When tetragonal Au5NiAs (gold nickel arsenide) in P4/mmm, tetragonal is calculated with HSE, the average volume per atom is 17.7 Å³/atom.

We ran DD-r2SCANH on Zn2SiO4-V in Imma, orthorhombic (under biaxial strain of +3% in the (001) plane) and found that its computed smallest direct gap is 5.427 eV. In experiments on unstrained Zn2SiO4 (willemite, R-3), the band gap is 5.4 eV.

When trigonal Ac2SiI2 in P-3m1, trigonal (under biaxial strain of -1% in the (0001) plane) is calculated with rev-vdW-DF2, the a-axis length is 4.578 Å, the c lattice constant is 11.10 Å, the mass density is 6.066 g/cc, the ⟨dNN⟩ is 3.260 Å, the shortest Ac–neighbor distance in the first coordination shell is 3.162 Å and the longest Ac bond length in the first coordination shell is 3.406 Å.

We ran rev-vdW-DF2 on tetragonal LiO2Br in P4_2/ncm, tetragonal (under biaxial strain of -2.4% in the (001) plane) and found that its average volume per atom is 13.9 Å³/atom.

We ran GGA-PBEsol on rhombohedral ordered Hg0.8Zn0.2Se0.2Te0.8 in R3m, rhombohedral (under uniaxial strain of +1% in the [0001] direction) and found that its energy relative to the unstrained structure is 0.583 meV/atom and its axial stress under uniaxial loading (tensile positive) is 0.591 GPa.

When tetragonal CuAlSiTe4 in I-4, tetragonal is calculated with PET-OMAD-S (machine-learned potential), the average volume per atom is 28.6 Å³/atom.

We ran GGA-PBEsol on chalcopyrite CuGaTe2 in I-42d, tetragonal (under uniaxial strain of +0.5% in the [110] direction) and found that its reciprocal of the direction-averaged inverse hole effective mass is 0.094 m₀, its energy relative to the unstrained structure is 0.152 meV/atom and its axial stress under uniaxial loading (tensile positive) is 0.364 GPa. As measured, CuGaTe2 (I-42d) has a hole mass of 0.65 m_e (powder, doped, 300 K, density-of-states mass from measured Seebeck and Hall data).

We ran vdW-DF3-opt1 on cubic Ti-Ir-Cu-In compound TiIrCuIn in F-43m, cubic (under biaxial strain of -1.6% in the (111) plane) and found that its density of states within about 0.2 eV of the Fermi energy is 0.823 states/eV per atom and its average electron speed at the Fermi level is 2.927 10⁵ m/s.

We ran r²SCAN on ZnS in P63mc (+3% biaxial strain in the (0001) plane) and found that its energy relative to the unstrained structure is 16.90 meV/atom and its direction-averaged in-plane stress σip (positive for tension) is 4.466 GPa.

We ran GGA-PBEsol on cubic Nb-Mo-Ru-Pt compound NbMoRuPt in F-43m, cubic and found that its mass density is 13.18 g/cc, its ⟨dNN⟩ is 2.707 Å, its a-axis length is 6.252 Å and its average of the 8 shortest interatomic distances from the Pt site is 2.707 Å.

We ran optB88-vdW on triclinic C4N5S3 in P-1, triclinic and found that its density of states within about 0.4 eV of the Fermi energy is 0.186 states/eV per atom.

We ran rev-vdW-DF2 on trigonal SiSe2 in P-3m1, trigonal and found that its computed smallest direct gap is 1.080 eV.